Computed values

Within DFT-PBE, PrRu4Si2 (space group Cmmm, no. 65) (without spin polarization) is found to have a formation energy of 0.13 eV per atom.
Within DFT-r2SCAN, ZrCuSi (space group Pnma, no. 62) is found to have a formation energy of -0.71 eV per atom.
Within r²SCAN+U, NiRhF6 (space group R-3) is found to have a volume of 11.9 Å³ per atom.
In the lab, BaTiO3 (perovskite, P4mm) shows a density of 6.02 g/cm³. In the lab, BaTiO3 (tetragonal, P4mm) shows a smallest direct gap of 3.13 eV (single crystal, 298 K, from k^2 extrapolation, optical absorption edge). rhombohedral BaTiO3 was studied in r²SCANh, where its calculated least direct gap equals 4.10 eV, its density equals 5.99 g/cm³ and its energy above competing phases equals -40 meV/atom.
Within r²SCAN+U, TbMnWO6 (space group P21/c, no. 14) is found to have a formation energy of -2.70 eV per atom.
Within DFT-PBE, LaNi2Al5 (space group Immm) is found to have a density of 4.70 g/cm³, an energy above competing phases of -38 meV/atom, a cohesive energy of 4.47 eV/atom and a states at Fermi level of 0.34 per eV per atom.
elpasolite Cs2NaInF6 was studied in DFT-HSE06, where its magnetic moment equals 0.00 μB per atom.
Within PBEsol+U+V, MnP2O5F2 (space group C2) is found to have a d share of the valence-band top by PBEsol+U+V of 9 %, a mean U by linear response of 7.90 eV and a mean V to the ligands by linear response of 1.97 eV.
Pa3Fe2 (space group R-3, no. 148) was studied in DFT-r2SCAN, where its formation energy equals 0.06 eV per atom.
Experiment gives Pt3Ga (P4/mbm) a volume of 14.76 Å³/atom (diffraction). L12 Pt3Ga (space group Pm-3m) was studied in DFT-r2SCAN, where its volume equals 14.9 Å³ per atom.
LaLuSc2O6 (space group Pmn21, no. 31) was studied in DFT-r2SCAN, where its volume equals 12.6 Å³ per atom.
Within DFT-r2SCAN, Nb4N3H2 (space group P-3m1, no. 164) is found to have a bulk modulus of 274 GPa.
SbSBrCl6 (space group Fmm2, no. 42) was studied in r²SCAN+D4, where its density equals 2.76 g/cm³.
Within DFT-r2SCAN, Co2SnSe4 (space group Pmn21, no. 31) is found to have a calculated band gap of 1.11 eV.
Na3PSe2S2 (space group P21212, no. 18) (gap: G0W0, wavelength: 365, thickness: 500) was studied in r²SCAN with independent particles and G0W0's gap, where its spread of the onset of absorption between polarisations equals 0.08 eV, its absorption coefficient at 365 nm equals 0.00 per μm, its electronic permittivity by independent particles equals 4.11 and its Abbe number equals 25.0.
Rb3Mg4Sb5O18 (space group P321, no. 150) was studied in r²SCAN+rVV10, where its density equals 4.22 g/cm³, its energy above competing phases equals 56 meV/atom and its cohesive energy equals 4.56 eV/atom.